First-principles data

We ran LAK on monoclinic NaMgBO3 [C2/c] and found that its calculated largest spacing between adjacent energy levels near the Fermi level is 4.748 eV and its calculated HOMO-LUMO gap is 4.748 eV.

When a neutral Al vacancy in In2GaAlP4 [I-4] (32-atom cell, from the pure elements) is calculated with DFT-PBEsol, the defect formation enthalpy ΔHf is 4.73 eV.

When Ge substituting for Si in stishovite (SiO2) [P42/mnm] (1 in 8) is calculated with DFT-r2SCAN, the lattice parameter a is 4.214 Å, the length of lattice vector c is 2.699 Å, the average distance from the dopant site to its 6 nearest neighbors is 1.856 Å and the relative change in mean atomic volume is 2.429 %.

When GeSi3O8 [Immm] is calculated with HSE06@PBE, the calculated min. direct gap is 5.869 eV.

We ran DFT-PBEsol on the (11-20) surface of AgInSn [P3m1] (5.2 Å film) and found that its E_vac − EF is 4.24 eV.

We ran PBE0@PBE on the (001) surface of clinopyroxene MgGeO3 [C2/c] (10.2 Å film) and found that its calculated min. direct gap is 5.238 eV. In the lab, bulk MgGeO3 (Pbca) shows an optical gap of 5.68 eV (polycrystal, 295 K, diffuse reflectance).

We ran DFT-PBEsol on rhombohedral ordered Mg0.2Zn0.8S0.2Se0.8 [R3m] and found that its volume per atom is 22.4 Å3/atom.

When trigonal LiInTe2 [P3m1] is calculated with DFT-PBE, the volume per atom is 33.8 Å3/atom.